Computed values

Q: What does PBEsol+D3(BJ) give for zinc-blende magnesium sulfide?
A: The volume is 22.3 A^3/atom.
Measurements on MgS (Fm-3m) find a volume of 17.61 Å³/atom (diffraction).

Q: What does PBE give for ordered Ga0.5Al0.5P [P3m1] (at 2 GPa)?
A: The volume is 20.4 A^3/atom.

Q: What does optB88-vdW give for rock-salt lead telluride?
A: The volume is 35.6 A^3/atom.
As measured, it has a volume of 33.73 Å³/atom (diffraction).

Task: estimate the PBEsol result for Pb4GeSeTe4 [R3m] (+0.8% biaxial strain in the (0001) plane).
Answer: volume 31.1 A^3/atom

Q: What does PBEsol give for cubic cesium lead bromide [Pm-3m]?
A: The volume is 40.7 A^3/atom.
When CsPbBr3 (Pm-3m) is measured, the volume is 40.45 Å³/atom (diffraction).

Q: What does PBEsol give for iron palladium [R-3m]?
A: The volume is 13.3 A^3/atom.

Q: What does PET-OMat-S (machine-learned potential) give for rock-salt zirconium monosulfide [Fm-3m]?
A: The volume is 17.9 A^3/atom.
In the lab, ZrS (P4/nmm) shows a volume of 19.88 Å³/atom (diffraction).

Task: estimate the r2SCAN+rVV10 result for Tl2Sn2H5Br [P4/mmm] (at 1 GPa).
Answer: volume 19.1 A^3/atom